Computed values

compound & space group & case & lab value & functional & result \\
\hline
Cu$_2$MoTaTi$_2$ & P4mm & - & - & BLYP & formation energy -0.2 eV per atom \\
arsenic monoselenide & F-43m & pressurized to 4.5 GPa & AsSe (amorphous) at ambient pressure: optical gap 1.55 eV (298 K, glass; edge at 15% transmission, 0.178 cm thick (absorption about 8 cm-1), optical transmission) & rev-vdW-DF2 & calculated band gap 0.0 eV \\
C4H4I2ZnN2 & Imma & at 3 GPa & - & rVV10 & mean electron effective mass 0.99 electron masses \\
Ga$_{2}$Se$_{2}$Te & R3m & - & - & rVV10 & density of states within about 0.2 eV of the Fermi level 0.343 states/eV per atom \\
HfZrTiO$_{6}$ & I4mm & - & - & MACE-MPA-0 (machine-learned potential) & lowest optical phonon at the zone centre (negative if imaginary) -155.5 cm⁻¹ \\
Sn$_{3}$Ge$_{2}$Si & P3m1 & - & - & GFN1-xTB (tight binding) & volume 28 Å³ per atom \\
BaRu2SiP & I4mm & -3% uniaxial strain along [001], other dimensions held & - & hybrid DFT (HSE06) & calculated band gap 0.0 eV \\
LiCa$_{2}$AgCl$_{6}$ & R3 & +1% equibiaxial strain in (0001) & - & AM05 & volume 25 Å³ per atom \\
magnesium antimonate & P-31m & - & MgSb2O6 (P42/mnm): band gap 4.05 eV (powder, UV-vis diffuse reflectance) & HSE12 & calculated band gap 4.8 eV \\
BiAlCl$_{6}$ & R-3 & - & - & SevenNet-0 (machine-learned potential) & elastic constant C44 23.07 GPa; Poisson's ratio (Hill average) 0.190; longitudinal speed of sound in a polycrystal 3.411 km/s; transverse speed of sound in a polycrystal 2.110 km/s; elastic Debye temperature 232.5 K \\
HfPt$_{8}$ & I4/mmm & - & - & v2-sregTM & calculated band gap 0.0 eV \\
CrPd12Zn3 & P4/mmm & - & - & DFT (PBEsol) & lowest optical phonon at the zone centre (negative if imaginary) 54.10 cm⁻¹ \\